First-principles data

GeTe (space group Pmc21)
functional: r²SCAN+D4
calculated minimum direct band gap: 0.78 eV

Ni3Pd3Ge2As (space group P-62m)
functional: r2SCAN meta-GGA
energy above the lowest-energy combination of other phases: 19 meV/atom

cubic LuH2
functional: r2SCAN meta-GGA
cell volume per atom: 10.4 Å^3/atom
experiment: volume 10.62 Å³/atom (diffraction)

ZrOSCl6 (space group P-1)
functional: r²SCAN+rVV10
heat of formation: -1.52 eV/atom

BaCd3In2 intermetallic (space group P6/mmm)
functional: DFT (PBE)
density: 6.75 g/cm^3
energy above the lowest-energy combination of other phases: 77 meV/atom
cohesive energy E_c: 1.68 eV/atom
N(E_F): 0.45 per eV per atom

α-NaOH
functional: PBE0
heat of formation: -1.36 eV/atom
experiment: formation enthalpy -425.61 kJ/mol (298.15 K)

β-PbTeO3
functional: G₀W₀@r²SCAN (with r²SCAN's spin-orbit coupling added)
calculated minimum direct band gap (G0W0+SOC): 4.28 eV
calculated E_g,dir − E_g (G0W0+SOC): 0.24 eV

M'-type YTaO4
functional: a calculation of effective masses (r²SCAN on HSE06's structure, without spin-orbit coupling)
lowest hole effective mass in any crystal direction: 1.41 mₑ
largest principal effective mass of holes: 5.63 mₑ
splitting between the top two valence bands at the VBM: 0.14 eV
minimum interband spacing to the next-higher band over near-edge electron states: 0.12 eV
smallest energy separation to the next band among states near the valence band maximum: 0.08 eV

nickel manganese sulfide NiMn4S5 (space group I4/m)
functional: r²SCAN+rVV10
maximum local magnetic moment: 4.23 μB
saturation magnetisation μ_0M_s: 0.00 T
energy of the lowest non-ferromagnetic order relative to the ferromagnetic state: -88 meV per magnetic atom

W3Pt (space group P21/m)
functional: r2SCAN meta-GGA
calculated E_gap: 0.00 eV

strontium gallium oxide SrGa2O4 (space group I-4)
functional: r2SCAN meta-GGA
average electron effective mass: 0.40 mₑ

KNaTeS2 (space group Cmc21)
functional: r²SCAN+rVV10
lowest optical phonon frequency ω_opt(Γ): 65 cm⁻¹
highest Γ-point phonon frequency including LO–TO splitting: 340 cm⁻¹
average polar-mode frequency ⟨ω⟩: 117 cm⁻¹

ordered In0.5Ga0.25Al0.25P (space group I-42m)
functional: r2SCAN meta-GGA
net spin moment: 0.00 Bohr magnetons per atom

CsBaBi intermetallic (space group P4/nmm)
functional: r²SCAN+rVV10
net spin moment: 0.00 Bohr magnetons per atom

yttrium thorium tantalum oxide YTh2TaO8 (space group P2/c)
functional: HSE06 hybrid DFT
heat of formation: -3.66 eV/atom

Ag5Sn intermetallic (space group R32)
functional: r2SCAN meta-GGA
bulk modulus: 94 GPa